γ-Co2Zn11: calculated and measured properties

Volume. In the lab it is 13.86 Å³/atom (296 K, diffraction). Calculations give 13.87 Å³/atom with SevenNet-l3i5 (machine-learned potential), 13.08 Å³/atom with DFT-PBEsol and 13.27 Å³/atom with DFT-r2SCAN.

Lattice constant a. In the lab it is 8.965 Å (single crystal, 293 K, single-crystal X-ray diffraction). Calculations give 8.787 Å with DFT-PBEsol.